DFT results

GaAlO3 (space group R32)
functional: DFT-PBEsol
volume: 9.1 Å3/atom

Li4RuCo3O8 (space group R-3m)
functional: CHGNet 0.3.0 (machine-learned potential)
elastic stiffness constant C44: 29.66 GPa
VRH Poisson's ratio: 0.325
longitudinal wave speed cL in a polycrystal: 5.497 km s⁻¹
transverse acoustic velocity vT in polycrystalline form: 2.798 km s⁻¹
θD from elastic constants: 455.4 K

L12 Ag3Au, at the lattice parameters of Ag3In
functional: DFT (LDA)
elastic stiffness constant C44: 41.10 GPa
VRH Poisson's ratio: 0.378
longitudinal wave speed cL in a polycrystal: 3.406 km s⁻¹
transverse acoustic velocity vT in polycrystalline form: 1.508 km s⁻¹
θD from elastic constants: 196.7 K

Ti3C2Si MAX phase
functional: MACE-MPA-0 (machine-learned potential)
volume: 12.0 Å3/atom
experiment: volume 11.96 Å³/atom (diffraction)

NiAs-type NiBi
functional: DFT-PBE
mean density of states in a window of roughly ±0.2 eV centred on EF: 0.628 states/eV per atom
Fermi-surface average of vF: 6.260 10⁵ m/s

monoclinic Ag3VO4
functional: DFT-r2SCAN
distance from oxygen to the closest atom in its first coordination shell: 1.725 Å
d_max from O to its first coordination shell: 1.740 Å

CuZnO2 (space group P3m1), +1.12% shear deformation between [1-100] and [0001]
functional: DFT-PBEsol
mean density of states in a window of roughly ±0.4 eV centred on EF: 0.697 states/eV per atom
strain-induced change in total energy: 0.091 meV/atom
τ: 0.234 GPa

BaBi2HfO6 (space group R32)
functional: DFT-PBE
formation energy from the elements: -1.93 eV/atom

Zr10SiAsSb6 (space group P-31m), -1% uniaxial strain along [0001]
functional: DFT (LDA)
lattice parameter a: 8.536 Å
cell parameter along the c axis: 5.717 Å
crystal density: 8.035 g/cc
average nearest-neighbor distance: 2.791 Å
distance from zirconium to the closest atom in its first coordination shell: 2.656 Å
d_max from Zr to its first coordination shell: 3.081 Å

PtNiSi2 (space group Pmn2_1), uniaxial [010] strain of +3%
functional: DFT-PBEsol
lattice parameter a: 3.436 Å
lattice constant b: 5.500 Å
cell parameter along the c axis: 5.738 Å
crystal density: 9.491 g/cc
average nearest-neighbor distance: 2.347 Å
distance from nickel to the closest atom in its first coordination shell: 2.340 Å

GeSi5N8 (space group Pm)
functional: HSE06@PBE
theoretical energy gap: 5.63 eV

perovskite-type Sc3BIn
functional: PET-OMat-S (machine-learned potential)
modulus of rigidity (Hill average): 47.20 GPa
Young's modulus (Voigt–Reuss–Hill average): 117.3 GPa
elastic stiffness constant C11: 149.2 GPa
elastic stiffness constant C12: 39.26 GPa
elastic stiffness constant C44: 42.64 GPa
VRH Poisson's ratio: 0.242

LuSi2TaO8 (space group I-4)
functional: DFT-PBE
theoretical energy gap: 3.40 eV

NaInTe2 (space group I4/mcm), P = 1 GPa
functional: DFT-PBEsol
theoretical smallest valence-to-conduction band gap at the same k-point: 0.677 eV

MgZn2O3 (space group Cc)
functional: DFT-PBEsol
distance from zinc to the closest atom in its first coordination shell: 1.971 Å
d_max from Zn to its first coordination shell: 1.993 Å

HfTi3Si3Ge (space group Pm)
functional: PET-OMAD-S (machine-learned potential)
remark: without LO-TO splitting
highest optical phonon frequency at Γ: 438 cm-1